Computed values

Cs3KAuI2Cl (Pm) by DFT (r2SCAN) => average nearest-neighbor distance at the 6-coordinate K site 3.534 Å
Ga2STe2 (I41md) by DFT (LDA) => cell volume per atom 32.7 A^3/atom
KRbNa2Cd2Te4 (C222) by DFT-PBEsol => E_form -0.75 eV per atom
Hf2NbSe2Te4 (P3m1), +1.5% [11-20] uniaxial strain by r2SCAN+D3(BJ) => N(E) within ~0.2 eV of E_F 0.373 states/eV per atom, E_strained − E_unstrained 1.507 meV/atom, σ (uniaxial, tension positive) 1.243 GPa
CoPdNi2 (R3m), +2.4% equibiaxial strain in (0001), other strain components zero by hybrid DFT (HSE06) => calculated band-gap energy 0.00 eV
Mo6IrPt (Pm-3) by r2SCAN+rVV10 => N(E) within ~0.4 eV of E_F 1.064 states/eV per atom
TlAsS2 (R3m) by MACE-MPA-0 (machine-learned potential) => cell volume per atom 23.8 A^3/atom [lab value: TlAsS2 (P21/c): volume = 25.86 Å³/atom (diffraction)]
HfMoTi2N4 (Pmmm) by DFT-PBEsol => Debye temperature from elastic constants 637.5 K
WC-type MoP, -2% equibiaxial strain in (11-20) by PET-OMat-S (machine-learned potential) => lowest q = 0 optical phonon frequency ν_opt (minus sign if imaginary) 394.3 cm⁻¹
SrPd2Sb (R-3m) by DFT-PBEsol => elastic tensor component C13 26.35 GPa, elastic tensor component C33 77.46 GPa, elastic tensor component C44 15.11 GPa, intraband plasma frequency ω_p (isotropic average) 4.849 eV, in-plane Drude plasma frequency 5.830 eV, Drude ħω_p (c-axis component) 1.604 eV
Al3P2As (I-4m2), +1% biaxial strain in the (110) plane by PET-OMat-S (machine-learned potential) => cell volume per atom 21.9 A^3/atom
ZrAg2In (F-43m) by PET-OMAD-S (machine-learned potential) => lowest q = 0 optical phonon frequency ν_opt (minus sign if imaginary) 108.1 cm⁻¹
CsAgOsO4 (I-4) by DFT-PBEsol => elastic tensor component C13 15.56 GPa, elastic tensor component C33 23.56 GPa, elastic tensor component C44 3.91 GPa, Poisson's ratio ν_H in the Hill approximation 0.376, polycrystalline P-wave velocity 2.188 km/s, transverse acoustic velocity v_T in polycrystalline form 0.977 km/s
Ge5Si (I-4m2), -0.8% equibiaxial strain in (001) by hybrid DFT (HSE06) => cell volume per atom 22.0 A^3/atom
Al4Te4BrClI2 (P1) by SCAN0 => calculated band-gap energy 3.52 eV
ordered ZnSe0.5Te0.5 (Pmm2) by PET-OMAD-S (machine-learned potential) => κ_l,avg (300 K) 9.078 W/m-K, mean phonon thermal conductivity κ_ph at 300 K, excluding phonon-isotope scattering 9.374 W/m-K
Hg3ZnSeTe3 (Pmm2), +1.6% biaxial strain in the (001) plane by rev-vdW-DF2 => E_strained − E_unstrained 1.918 meV/atom, average of the two in-plane principal stresses (tension taken as positive) 0.512 GPa
In5GaAs2Sb4 (C2), +3% equibiaxial strain in (001) by SOGGA => cell volume per atom 32.0 A^3/atom
Nb3Te4 (P63/m) by r2SCAN+SOC => E_form -0.55 eV per atom
TaAu (Pmmn) by rMS-RPBEl => calculated band-gap energy 0.00 eV
TaGe2 (P4/nmm) by HISS => calculated band-gap energy 0.00 eV [lab value: TaGe2 (phase not stated): band gap = 0 eV (metallic, no gap)]
Sn2GeSiO8 (C2/m) by BEEF-vdW => cell volume per atom 10.7 A^3/atom
BaPdAs2 (Cmcm) by DFT (r2SCAN) => E_form -0.93 eV per atom
alpha′-Ag3In, +0.5% [111] uniaxial strain by LAK => N(E) within ~0.2 eV of E_F 0.315 states/eV per atom, mean magnitude of the group velocity on the Fermi surface 12.24 10⁵ m/s